First-principles data

When BrCs2I5Sn (space group I4mm, no. 107) is calculated with HSE06, the computed bandgap is 0.88 eV. In the lab, BrCs2I5Sn (alloy, Fm-3m) shows a band gap of 1.38 eV (film, optical absorption edge).
When Cl6Cu2K2Pd (space group C2/m, no. 12) is calculated with HSE06, the computed bandgap is 1.81 eV.
When OSeYb (space group P4/nmm, no. 129) is calculated with HSE06, the computed bandgap is 0.00 eV.
We ran HSE06 on C13H9BrF5N (space group Pc, no. 7) and found that its computed bandgap is 4.87 eV.